Computed values

r²SCAN predicts that CaY12Zr2MoO24 (space group P-1) (remark: the magnetic order is undecided) has a net magnetization of 0.10 μB per atom.
r²SCAN predicts that Sn27Ni27Zr26 (space group F-43m) has a mean atomic volume of 19.3 Å³ per atom.
r²SCAN gives Lu2C3N6 (space group P6322) a ρ_calc of 4.69 g/cc, an energy above the lowest-energy combination of other phases of -155 meV/atom and a crystal binding energy relative to isolated atoms of 6.39 eV per atom.
the study of doping limits (r2SCAN, against HSE06's band edges) predicts that Na3AgMo2O8 (space group R-3m) has a depth of the n-type pinning level below the bottom of the conduction band of 2.50 eV.
r2SCAN+rVV10 predicts that TlSbTe2 (space group R-3m) has a mean atomic volume of 33.3 Å³ per atom. When it is measured, the volume is 32.93 Å³/atom (diffraction).
r²SCAN predicts that InAg6Mg (space group P4/mmm) has a ρ_calc of 9.12 g/cc, an energy above the lowest-energy combination of other phases of 4 meV/atom, a crystal binding energy relative to isolated atoms of 2.75 eV per atom and a density of states at the Fermi energy of 0.26 per eV per atom.
r²SCAN predicts that W2LuNaO8 (space group I-4) has a ρ_calc of 7.83 g/cc, an energy above the lowest-energy combination of other phases of 6 meV/atom and a crystal binding energy relative to isolated atoms of 6.39 eV per atom.
r²SCAN gives the (310) face of RhY4Se3 (space group I-43m) a WF of 3.44 eV.
r2SCAN, contact part predicts that MnFe5Si4 (space group R-3m) (element: Fe) has a Fermi contact field at the iron nucleus of 7.2 T.
LDA gives Nb21Sc6C26 (space group Fm-3m) a net magnetization of 0.00 μB per atom.
HSE06+D3 gives TlBi4In6SbS18 (space group Pm) a calculated bandgap energy of 1.48 eV.
the study of adsorption in HSE06+D4 (starting from r2SCAN's structures) predicts that the (100) face of Pb5O8 (space group C2/m) (slab: large) has a ΔE_ads(OH) at the HSE06-D4 level of 2.31 eV.